Simulation summary

Within DFT-LDA, Hf3ZrO8 in Amm2, No. 38 is found to have a me* of 0.82 m_0.
cubic perovskite SrTiO3 ((110) in-plane biaxial strain of +2.4%, no out-of-plane cell relaxation) was studied in DFT (PBEsol), where its computed minimum vertical band gap equals 1.996 eV. Measurements on unstrained SrTiO3 (cubic perovskite, Pm-3m) find a smallest direct gap of 3.77 eV (single crystal, 300 K, spectroscopic ellipsometry).
Within RPBE, In3AlN4 in R3m is found to have an average volume per atom of 15.2 Å3/atom.
Within r²SCAN+D3(BJ), Cu2O3 in Pn-3m is found to have a density of states within about 0.2 eV of the Fermi energy of 0.836 states/eV per atom.
Within DFT (PBEsol), Ta4Nb4SiCN4 in C222, No. 21 is found to have a distance from C to its farthest first-shell neighbor of 2.230 Å.
Al2NP in R3m (+1% uniaxial strain along [1-100], other dimensions held) was studied in PET-OMAD-S (machine-learned potential), where its lowest q = 0 optical phonon frequency ν_opt (minus sign if imaginary) equals 151.2 cm^-1.
zinc-blende CdS was studied in r²SCAN+D4, where its average volume per atom equals 25.1 Å3/atom. When it is measured, the volume is 24.81 Å³/atom (diffraction).
Within PET-OMAD-S (machine-learned potential), KCl in P63/mmc, No. 194 is found to have a formation energy from the elements of -1.94 eV/atom. When KCl (Fm-3m) is measured, the formation enthalpy is -2.26 eV/atom (standard enthalpy).
MnP-type NiGe (uniaxially strained by +1.6% along [100], zero transverse strain) was studied in DFT (PBEsol), where its density of states within about 0.2 eV of the Fermi energy equals 0.278 states/eV per atom.
Within PBE0@PBE, HfO2 in P42/nmc, No. 137 is found to have a computed minimum vertical band gap of 7.332 eV. In experiments on HfO2 (monoclinic, P21/c), the smallest direct gap is 5.61 eV (powder, 300 K, diffuse reflectance).
Within DFT (PBEsol), Zn2HfSnO6 in R3 (-1% biaxial strain in the (0001) plane) is found to have an a-axis length of 5.225 Å, a lattice parameter c of 14.34 Å, a mass density of 7.698 g/cm3, a mean NN distance of 1.991 Å, a shortest Sn–neighbor distance in the first coordination shell of 2.043 Å and a distance from Sn to its farthest first-shell neighbor of 2.089 Å.
Within DFT (PBE), Pb2SSe in R3m is found to have a me* of 0.50 m_0.